## Y3Se4 (yttrium selenide) (#65)
DFT (r2SCAN) results
formation energy: -2.17 eV per atom

## Ga2Te3 (gallium telluride) (#44)
r2SCAN+rVV10 results
formation energy: -0.37 eV per atom
measured: Ga2Te3 (α, F-43m): formation enthalpy = -239 kJ/mol, or -0.495 eV/atom

## LiAl2VN4 (lithium aluminum vanadium nitride) (#31)
DFT (r2SCAN) results
formation energy: -1.29 eV per atom

## CoCu6Ga3 intermetallic (#123)
DFT (r2SCAN) results
formation energy: -0.06 eV per atom

## V5W5Si6 (Cm)
DFT (r2SCAN) results
formation energy: -0.41 eV per atom

## Ag2MgGeTe4 (#121)
DFT (r2SCAN) results
formation energy: -0.32 eV per atom

## Mn7CoBi4Sb4 (manganese cobalt bismuth antimonide) (#12)
DFT (r2SCAN) results
formation energy: -0.10 eV per atom

## P-phase NaNbO3 (#57)
DFT (r2SCAN) results
formation energy: -2.74 eV per atom
measured: formation enthalpy = -1315.9 kJ/mol (298 K)

## AlMoO2(OH)2 (#4)
r2SCAN+U results
formation energy: -2.08 eV per atom

## MgSeO4 (Cmcm)
HSEsol results
formation energy: -1.54 eV per atom
measured: MgSeO4 (phase not stated): formation enthalpy = -968.51 kJ/mol (298 K)

## Cd2Ni3O8 (cadmium nickel oxide) (#12)
r2SCAN+U results
formation energy: -0.95 eV per atom

## TiRu7O16 (titanium ruthenium oxide) (#71)
DFT (r2SCAN) results
formation energy: -1.44 eV per atom

## Cd2SbAs (Pca21)
r2SCAN+rVV10 results
formation energy: -0.11 eV per atom

## LiCaN (lithium calcium nitride) (#29)
DFT (r2SCAN) results
formation energy: -0.73 eV per atom
measured: LiCaN (Pnma): formation enthalpy = -217 kJ/mol, or -0.749 eV/atom (powder, high-temperature oxide melt drop solution calorimetry)

## ZnIn2Ga2O7 (zinc indium gallium oxide) (#186)
DFT-PBEsol results
formation energy: -1.74 eV per atom

## Cu5AlTe4 (copper aluminum telluride) (#121)
r2SCAN+rVV10 results
formation energy: -0.04 eV per atom

## Cs2La2(SeO3)(TeO3)I4 (Pm)
hybrid DFT (HSE06) results
formation energy: -1.90 eV per atom

## Rb3Li4Mg4H5F10 (#38)
r2SCAN+rVV10 results
formation energy: -2.43 eV per atom

## NiFeO3 (nickel iron oxide) (#148)
DFT (r2SCAN) results
formation energy: -1.34 eV per atom

## BaCdOS (Cmcm)
DFT (r2SCAN) results
formation energy: -1.84 eV per atom

## Sr2Mg2Ta3Fe2Ni2Sb5S2 (I-4m2)
DFT (r2SCAN) results
formation energy: -0.77 eV per atom

## LaSmCu2O4 (lanthanum samarium copper oxide) (#166)
hybrid DFT (HSE06) results
formation energy: -2.42 eV per atom

## Ti2Pt9Sn (P-3m1)
DFT (r2SCAN) results
formation energy: -0.74 eV per atom

## FeNi3B2 (Fmm2)
DFT (r2SCAN) results
formation energy: -0.23 eV per atom